Computed values

Mg3HgSe2Te2 (Pmmm) was studied in PET-OMat-S (machine-learned potential), where its formation energy equals -0.70 eV/atom.

ordered Si0.25Ge0.75 (No. 115) ((001) in-plane biaxial strain of -3%) was studied in GFN1-xTB (tight binding), where its volume equals 23.0 Å³/atom.

1T-HfS2 (No. 164) (uniaxial ε_[1-100] = +2%, ε⊥ = 0) was studied in PBE+D3(BJ) (remark: without LO-TO splitting), where its highest zone-center phonon frequency equals 327 cm-1. When unstrained HfS2 (1T, P-3m1) is measured, the highest zone-centre phonon is 337.4 cm⁻¹ (single crystal, 300 K, Raman scattering).

GeC (No. 58) (lattice fixed to that of SiC) was studied in SevenNet-l3i5 (machine-learned potential) (remark: without LO-TO splitting), where its highest zone-center phonon frequency equals 1079 cm-1.

Within rSCAN, CuAu-ordered In0.5Ga0.5Sb ((001) in-plane biaxial strain of +1%) is found to have a lowest optical phonon at the zone centre (negative if imaginary) of 50.96 cm⁻¹.

TaLuO4 (No. 65) was studied in SevenNet-0 (machine-learned potential), where its lowest optical phonon at the zone centre (negative if imaginary) equals -30.25 cm⁻¹.

HfSiO4 (No. 46) was studied in DFT-PBE, where its formation energy equals -3.02 eV/atom. In experiments on HfSiO4 (I41/amd), the formation enthalpy is -2050 kJ/mol (powder, 298 K, drop solution calorimetry).

Within revPBE, a 2D slab of PtSe2 (biaxial strain ε∥ = +2.4%) is found to have an electron affinity of 4.48 eV.

Cu6WTa (No. 187) was studied in optB88-vdW, where its density of states within about 0.2 eV of the Fermi level equals 0.767 states/eV per atom.

CoIrAl2 (Pmma) was studied in DFT-PBEsol, where its theoretical band gap equals 0.00 eV.

MnCdSe2 (No. 6) ((100) in-plane biaxial strain of +3%) was studied in DFT (LDA) (remark: doubtful), where its hole mass (harmonic mean over directions) equals 0.347 m_e.

Within SevenNet-l3i5 (machine-learned potential), ScInGa2O6 (R3) is found to have a volume of 11.3 Å³/atom.

Within DFT (r2SCAN), Sn2ZrBa3O9 (No. 164) is found to have a lowest optical phonon at the zone centre (negative if imaginary) of 99.24 cm⁻¹.

Within DFT-PBEsol, Ba2Ag2PBi (No. 187) (+1.5% (11-20) biaxial strain, out-of-plane dimension fixed) (remark: doubtful) is found to have a density of states within about 0.2 eV of the Fermi level of 0.091 states/eV per atom and an energy relative to the unstrained cell of 3.927 meV/atom.

SnSi2O6 (No. 5) (uniaxial [001] strain of +2%) was studied in HSE06@PBE, where its theoretical band gap equals 5.21 eV.

Within DFT-PBEsol, TaSbO5 (No. 51) (remark: without LO-TO splitting) is found to have a highest zone-center phonon frequency of 960 cm-1.

Within hybrid DFT (HSE06), WSSe (No. 156) is found to have a theoretical band gap of 0.00 eV. Measurements on WSSe (R3m) find an optical gap of 1.77 eV (film, 1 layer, 295 K, micro-photoluminescence peak).

Within rev-vdW-DF2, AlN (No. 194) (atoms initially in the NiAs-type arrangement) is found to have a bulk modulus of 245 GPa. In the lab, AlN (wurtzite, P63mc) shows a bulk modulus of 202 GPa.

beta-quartz SiO2 was studied in PBE+D3(BJ), where its mean electron effective mass equals 0.53 m_e. In experiments on SiO2 (amorphous), the electron mass is 0.5 m_e (film, tunnelling effective mass, thermally grown thin oxide, Fowler-Nordheim tunnelling).

TaInO4 (No. 115) was studied in SevenNet-0 (machine-learned potential) (remark: without LO-TO splitting), where its highest zone-center phonon frequency equals 640 cm-1. Measurements on TaInO4 (P2/c) find a highest zone-centre phonon of 829 cm⁻¹ (powder, Raman scattering).

A sheet of Al4TeSe2S (+3% biaxial strain in its plane) was studied in PBE+D3(BJ) (remark: doubtful), where its ionization energy equals 5.64 eV.

Within DFT-PBE, VSi2 (I4/mmm) (on the lattice of WSi2) is found to have a mean distance to the nearest neighbour of 2.603 Å and a mean distance from the V site to its 10 nearest neighbours of 2.630 Å.

Within DFT-PBE, TiPt2NiSi4 (Pm) is found to have a density of states within about 0.2 eV of the Fermi level of 0.574 states/eV per atom.

Y2AlP3 (P-6m2) was studied in RPBE (remark: doubtful: it includes the strain energy of another functional's geometry), where its formation energy equals -0.94 eV/atom.

Within DFT (LDA), RuNiAl2 (P4/mmm) is found to have a lattice constant a of 2.948 Å, a lattice constant c of 5.624 Å, a density of 7.260 g/cm³, a mean distance to the nearest neighbour of 2.511 Å, a shortest distance from Ni to its first shell of neighbours of 2.508 Å and a longest distance from Ni to its first shell of neighbours of 2.948 Å.

Within DFT-PBEsol, orthorhombic CaCl2 (No. 58) is found to have an elastic Debye temperature of 258.1 K.

Within DFT (r2SCAN), Si2GeO6 (C2) (+2.4% biaxial strain in the (001) plane) is found to have a lattice constant a of 8.858 Å, a lattice constant b of 5.020 Å, a lattice constant c of 5.448 Å, a density of 3.082 g/cm³, a mean distance to the nearest neighbour of 1.632 Å and a shortest distance from Ge to its first shell of neighbours of 1.737 Å.

Within MACE-MPA-0 (machine-learned potential), TaHfPb2O6 (No. 123) is found to have a shear modulus (Hill average) of 64.65 GPa, a Young's modulus (Hill average) of 171.9 GPa, an elastic constant C11 of 299.0 GPa, an elastic constant C12 of 99.46 GPa, an elastic constant C13 of 104.5 GPa and an elastic constant C33 of 294.7 GPa.

A 2D slab of ZrSSe (lattice fixed to that of SnSSe) was studied in hybrid DFT (HSE06), where its electron affinity equals 5.01 eV.

Within PET-MAD-S 1.6 (machine-learned potential), Mo3Hf3C2N4 (No. 156) (+1.5% (11-20) biaxial strain, out-of-plane dimension fixed) is found to have an energy relative to the unstrained cell of 10.09 meV/atom and a mean in-plane stress, positive in tension of 9.487 GPa.

orthorhombic perovskite NbKO3 (uniaxial [100] strain of -1%) was studied in GW (G0W0 from LDA), where its theoretical smallest direct gap equals 4.829 eV.

Within SevenNet-l3i5 (machine-learned potential), Cu2SiO4 (I41/amd) is found to have a volume of 11.1 Å³/atom.